Computed values

[DFT-r2SCAN] Cs2W2O7 (P-3m1): average volume per atom = 26.8 Å³ per atom
[DFT-HSE06] Ga2PbSiS6 (P1): calculated E_gap = 3.26 eV
[DFT-r2SCAN] Cu4Mg3Ta2O10 (C2/m): enthalpy of formation = -2.24 eV atom⁻¹
[DFT-r2SCAN] InOCl (Pmmn): largest principal effective mass of holes = 14.85 m₀, vertical energy spacing from the valence band edge to the next band below = 0.00 eV, minimum energy separation to the next conduction band for states near the CBM = 2.54 eV, minimum energy spacing between the highest and second-highest valence bands near the band edge = 0.00 eV, abs(Ec↑ − Ec↓) = 0.00 eV, energy separation between the VBM and the opposite-spin valence band edge = 0.00 eV
[DFT-r2SCAN] Nb2MgCaO6 (R3): mass density = 4.84 g/cm^3, cohesive energy (E_coh) = 6.25 eV atom⁻¹, total DOS at the Fermi energy = 0.287 per eV per atom
[DFT-r2SCAN] InMg2LiS4 (P2/m): total magnetic moment per atom = 0.00 μB per atom
[DFT-r2SCAN] ReMo2SiC (Cmcm): enthalpy of formation = -0.11 eV atom⁻¹
[r²SCAN+rVV10] BaAg2SiTe4 (I222): mass density = 5.88 g/cm^3, energy relative to competing phases = 13 meV/atom, cohesive energy (E_coh) = 3.54 eV atom⁻¹
[r²SCAN, for the best-conducting or the mean polarisation] Al5Ni2Zr (I4/mmm), wavelength: 633, thickness: 10 (remark: above a zero of ε1 at 1.00 eV that is too damped to count): lowest plasmon energy for the electric field along the most conductive direction or averaged over directions = 17.30 eV
[HSE06 with spin-orbit coupling] In2LaSrAs3 (P21/m): Eg (HSE06+SOC) = 0.41 eV, E_inv (HSE06, negative for inverted bands) = 0.41 eV, HSE06 topological band gap = 0.00 eV
[DFT-r2SCAN] MgZnNBr (I212121): total magnetic moment per atom = 0.00 μB per atom
[DFT-r2SCAN] MgPd2Sn (P63/mmc): average volume per atom = 18.2 Å³ per atom
[DFT-r2SCAN] Al4DyLa (F-43m) (remark: 4f moments left out): total magnetic moment per atom = 0.00 μB per atom
[r²SCAN+rVV10] ordered Sn0.5Ge0.5Se (Pmc21): total magnetic moment per atom = 0.00 μB per atom
[DFT-PBEsol] LaAg3Al2 (P6/mmm): intrinsic coherence length ξ0 = 259 nm, λ × mean-squared phonon energy = 130 meV², relative width of the superconducting gap distribution on the Fermi surface = 53 %, λL (clean limit) = 59 nm, electron-phonon-coupling-weighted log-average phonon energy = 9.0 meV
[DFT-HSE06] alpha-Al2ZnS4: total magnetic moment per atom = 0.00 μB per atom
[DFT-r2SCAN] Bi4Ge3O12 (I-43d): average volume per atom = 15.4 Å³ per atom; vs measured: volume 15.22 Å³/atom (diffraction)
[r²SCAN, of the electrons alone, at long wavelengths] BiSrLi (Pnma): birefringence magnitude = 0.066, refractive index = 3.153
[DFT-r2SCAN] In4SrLi (Cmcm): calculated E_gap = 0.00 eV
[DFT-r2SCAN] W4LaNa5O16 (I41/a): average volume per atom = 14.5 Å³ per atom; vs measured: volume 15.02 Å³/atom (300 K, diffraction)
[DFT-r2SCAN] MgSrLi2Sb2 (P-3m1): mass density = 4.24 g/cm^3, energy relative to competing phases = 38 meV/atom, cohesive energy (E_coh) = 2.85 eV atom⁻¹
[DFT-r2SCAN] Au4ZrCs (P6/mmm): mass density = 10.42 g/cm^3, cohesive energy (E_coh) = 3.67 eV atom⁻¹, total DOS at the Fermi energy = 0.555 per eV per atom
[r²SCAN fit to orders] Cr2SeS2 (C2/c), transition: Curie: Curie-Weiss temperature from energy mapping = 347 K, width of the magnon spectrum from mapping the energies of magnetic orders onto a spin model = 104 meV, spin wave stiffness coefficient from exchange constants fitted to spin configurations = 168 meV Å²
[linear response in PBEsol] Ti6C2O (P-31m): electron-phonon coupling constant λ = 0.64